Calculated properties

Calculations on In₂Ga₂NSb₃ (P3m1) with GGA-PBEsol yield a formation energy of 0.27 eV per atom.
Calculations on BeCdSn₂SbAs₃ (Cm) with GGA-PBEsol (remark: without LO-TO splitting) yield a highest-frequency Γ mode without LO–TO splitting of 492 cm-1.
With PET-OMAD-S (machine-learned potential), we obtain for Zn₂SeTe (Pmn2₁) a cell volume per atom of 25.1 Å³/atom.
Calculations on Sc3Ir3Co3Al2In (Imm2) with HSE12s yield a near-Fermi-level density of states (DOS, window half-width ≈ 0.4 eV) of 0.174 states/eV per atom and a mixing energy relative to ScIrCoAl and ScIrCoIn in the F-43m structure of 5.862 meV atom⁻¹.
In the lab, unstrained Bi2SeO5 (Aem2) shows a volume of 15.91 Å³/atom (293 K, diffraction). With rVV10, we obtain for alpha-Bi2SeO5 (Aem2) (+0.8% biaxial strain in the (100) plane) a cell volume per atom of 16.6 Å³/atom.
In experiments on Si (Si-III (bc8), Ia-3), the bulk modulus is 117 GPa (pressure derivative fixed at 5, compression). Calculations on BC8 silicon (external pressure of 4 GPa) with PET-OMAD-S (machine-learned potential) yield a compression modulus of 103 GPa.
With HISS, we obtain for HfZrVN₃ (P6₃mc) a calculated bandgap energy of 0.00 eV.
With HSE, we obtain for GaBN₂ (P-4m2) a calculated bandgap energy of 4.39 eV.
As measured, HfAu2In (Fm-3m) has a = 6.514 Å (diffraction). Calculations on HfAu₂In (Fm-3m) with r²SCAN yield a density ρ of 14.93 g/cm^3, a mean nearest-neighbour (NN) spacing of 2.917 angstrom, an a-axis lattice constant of 6.737 angstrom and an average nearest-neighbor distance at the 8-coordinate Hf site of 2.917 angstrom.
In experiments on unstrained Nb2O5 (N, C2/m), the highest zone-centre phonon is 995 cm⁻¹ (298 K). Calculations on niobium pentoxide (C2/m) (ε_[100] = +0.8%, uniaxial) with GGA-PBEsol (remark: without LO-TO splitting) yield a highest-frequency Γ mode without LO–TO splitting of 949 cm-1.
Calculations on Y₂Sc₂AlN₅ (Immm) with r²SCAN yield a formation energy of -1.78 eV per atom.
Calculations on Ag2ZnSiSe3S (P1) with r²SCAN yield a formation energy of -0.51 eV per atom.